## magnesite (MgCO3) [R-3c]
HSE06+D3, Reuss's bound, as under hydrostatic pressure results
bulk modulus: 115 GPa
experiment: bulk modulus 114 GPa (magnesite)

## Ag₂Nb(S₂)(P₂S₆) [Pnma, orthorhombic]
r2SCAN0 results
volume: 21.5 Å³/atom
experiment: volume 20.92 Å³/atom (diffraction)

## NaCl-type baria
PET-MAD (a learned potential that was trained on r2SCAN), at its own relaxed structure and not DFT's results
formation energy: -2.79 eV/atom
experiment: formation enthalpy -548.1 kJ/mol (cubic, 298 K)

## hexagonal InGaO₃
MS2 results
lattice constant a: 3.326 Å
lattice constant c: 12.061 Å
experiment: a = 3.31, c = 12.039 Å (database record of J. Inorg. Nucl. Chem. 30)

## hexagonal close-packed osmium
optB88-vdW results
lattice constant a: 2.760 Å
lattice constant c: 4.353 Å
experiment: a = 2.735, c = 4.318 Å (hcp)

## 1T-ZrS2 [P-3m1]
r2SCAN results
remark: of the electrons alone, at long wavelengths
refractive index: 2.74
birefringence: 0.927
experiment: refractive index 1.74 (at 589 nm, least principal value)

## Na2O2 [P-62m]
RPBE results
lattice constant a: 6.402 Å
lattice constant c: 4.615 Å
experiment: a = 6.22, c = 4.47 Å (hexagonal)

## Ca4GdO(BO3)3 [Cm]
r2SCAN0 results
spin moment of Gd: 6.88 μB